{"formula": "monoclinic La3BCCl3", "sg": "P2_1/m", "xc": "r²SCAN", "E_f [eV atom⁻¹]": -1.72}
{"formula": "NiAs-type iron monoantimonide", "sg": "P6_3/mmc", "xc": "r²SCAN", "maximum magnetic moment on an individual atom [μ_B]": 2.54, "magnetisation μ0M [T]": 0.00, "Fermi-level spin polarization magnitude [%]": 0.00, "energy of the lowest non-ferromagnetic order relative to the ferromagnetic state [meV per magnetic atom]": -136}
{"formula": "Nb4Au", "sg": "R-3m", "xc": "r²SCAN", "V/N [Å3/atom]": 17.9}
{"formula": "monoclinic Sc8Sb4Se3", "sg": "C2/m", "xc": "r²SCAN", "V/N [Å3/atom]": 24.1}
{"formula": "orthorhombic BeSiN2", "sg": "Pna21", "experiment": "density 3.24 g/cm³ (298 K, X-ray)", "xc": "r²SCAN", "crystallographic density Dx [g/cc]": 3.24, "E_coh [eV atom⁻¹]": 5.91}
{"formula": "rhombohedral zinc fluorotitanate", "sg": "R-3", "xc": "HSE06", "computed Eg (direct) [eV]": 6.58}
{"formula": "triclinic Ga3Mo(NO2)4(NO3)16", "sg": "P1", "xc": "r2SCAN+rVV10", "elastic shear modulus [GPa]": 7, "Young modulus [GPa]": 19}
{"formula": "orthorhombic MnFe6Co5", "sg": "Cmmm", "xc": "r²SCAN", "bulk modulus K [GPa]": 181}
{"formula": "rhombohedral HgInAsSe", "sg": "R3m", "case": "V_As defect", "xc": "a hydrogen-like model (on r2SCAN+rVV10's band mass)", "remark": "a hydrogen-like estimate", "distance of the deepest anion-vacancy transition level from the closest band edge in HSE06 [eV]": 0.03, "HSE06 donor ionization energy [eV]": 0.00}
{"formula": "triclinic Al7Ru8IrO32", "sg": "P-1", "xc": "r²SCAN", "elastic shear modulus [GPa]": 114, "Young modulus [GPa]": 295}
{"formula": "ilmenite-type MgGeO3", "sg": "R-3", "experiment": "MgGeO3 (phase not stated): formation enthalpy -1208.3 kJ/mol (298 K)", "xc": "r²SCAN", "E_f [eV atom⁻¹]": -2.34}
{"formula": "(001) monoclinic Cu2HgGeSeS3 surface", "sg": "Cm", "xc": "r²SCAN", "remark": "may be polar", "surface energy σ [J/m^2]": 0.79}
{"formula": "monoclinic Ba6Pt3Bi", "sg": "P2_1/m", "xc": "r2SCAN+rVV10", "elastic shear modulus [GPa]": 12, "Young modulus [GPa]": 33}
{"formula": "(101) orthorhombic UIrSi surface", "sg": "Pnma", "case": "slab: large", "xc": "r²SCAN", "r2SCAN Ead(CO) [eV]": -1.894}
{"formula": "orthorhombic Hf4CuGe4", "sg": "Pnma", "xc": "r²SCAN", "V/N [Å3/atom]": 17.6}
{"formula": "cubic nickelous oxide", "experiment": "bulk modulus 185 GPa (from the lattice parameter under pressure)", "xc": "r2SCAN+U", "bulk modulus K [GPa]": 213}